DFT results

[WC] Cd2Sc3AlO8 [R-3m] (remark: doubtful: it includes the strain energy of another functional's geometry): formation energy = -2.8 eV per atom
[r2SCAN] CaIrO₃ [P6₃22], under an applied pressure of 6 GPa: density of states within about 0.2 eV of the Fermi level = 0.517 states/eV per atom
[r2SCAN] Fe₅Ga₂Si [I4/mmm], (001)-plane biaxial strain: +0.75%: net magnetic moment = 1.2 μB per atom
[LC-ωPBE] InGa₃SbAs₃ [P1], fixed InAl₃SbAs₃ cell: calculated smallest direct gap = 4.941 eV
[WC] Ag₇Pb [Fm3̄m]: density of states within about 0.2 eV of the Fermi level = 0.273 states/eV per atom
[CHGNet 0.3.0 (machine-learned potential)] FeB [Cmcm], uniaxial [010] strain of +0.5%: volume = 8 Å³ per atom [lab value: unstrained FeB (Pnma): volume = 8.23 Å³/atom (300 K, diffraction)]
[r2SCAN] SrGeN₂O₈ [C2/m]: density = 4.064 g/cm³, mean distance to the nearest neighbour = 1.512 Å, lattice constant a = 7.438 Å, lattice constant b = 4.816 Å, lattice constant c = 7.271 Å, β of the conventional cell = 97.20 °
[r2SCAN] NbS [P6̄m2], (0001)-plane biaxial strain: +1.5%: volume = 16 Å³ per atom [lab value: unstrained NbS (P-6m2): volume = 15.55 Å³/atom (diffraction)]